First-principles data

## LaCuSb [P-6m2, No. 187]
DFT-PBEsol results
remark: without LO-TO splitting
top optical phonon: 221 cm⁻¹

## ordered Mg0.75Hg0.25Te [P-43m, No. 215]
DFT-r2SCAN results
remark: without LO-TO splitting
top optical phonon: 266 cm⁻¹

## Pd5SnSe2 [I4/mmm], -1.5% biaxial strain in the (001) plane
rVV10 results
remark: without LO-TO splitting
top optical phonon: 213 cm⁻¹

## Cd2Hg2Se3Te [P3m1, No. 156]
Stillinger-Weber (force field) results
remark: without LO-TO splitting
top optical phonon: 246 cm⁻¹

## Na2HgSiS4 [I-42m, No. 121]
DFT-r2SCAN results
remark: without LO-TO splitting
top optical phonon: 528 cm⁻¹

## La2NiP2 [I4/mmm, No. 139], (100) plane strained biaxially by -1.5%
DFT-PBEsol results
remark: without LO-TO splitting
top optical phonon: 443 cm⁻¹

## Li2SiS3 [Cmc21], at 8 GPa
DFT-PBEsol results
remark: without LO-TO splitting
top optical phonon: 627 cm⁻¹

## ZrNbSb [I4/mmm], +2% biaxial strain in the (100) plane, other dimensions held
DFT-PBEsol results
remark: without LO-TO splitting
top optical phonon: 229 cm⁻¹

## FeB [Cmcm, No. 63], (001) plane strained biaxially by +2.4%
DFT-r2SCAN results
remark: without LO-TO splitting
top optical phonon: 822 cm⁻¹

## In3Se2S2 [C2/m, No. 12], (001) plane strained biaxially by -3%
PET-OMat-S (machine-learned potential) results
remark: without LO-TO splitting
top optical phonon: 231 cm⁻¹

## ScZr3Sn2 [P-4m2]
MACE-MPA-0 (machine-learned potential) results
remark: without LO-TO splitting
top optical phonon: 218 cm⁻¹

## β′-MoO3 [P2_1/c, No. 14]
DFT-PBEsol results
remark: without LO-TO splitting
top optical phonon: 1017 cm⁻¹
observed: MoO3 (Pnma): highest zone-centre phonon = 996 cm⁻¹ (298 K, b_u Mo-O stretch, infrared)

## LiBiOSe [P4/nmm, No. 129]
MACE-MPA-0+D3(BJ) (machine-learned potential) results
remark: without LO-TO splitting
top optical phonon: 494 cm⁻¹

## rock salt PbS
DFT (LDA) results
remark: without LO-TO splitting
top optical phonon: 94 cm⁻¹
observed: highest zone-centre phonon = 65.04 cm⁻¹ (300 K, zone-centre TO phonon)

## In2PdNi [P4/mmm]
PET-OMat-S (machine-learned potential) results
remark: without LO-TO splitting
top optical phonon: 179 cm⁻¹

## InPS2Se2 [P1]
DFT-PBEsol results
remark: without LO-TO splitting
top optical phonon: 520 cm⁻¹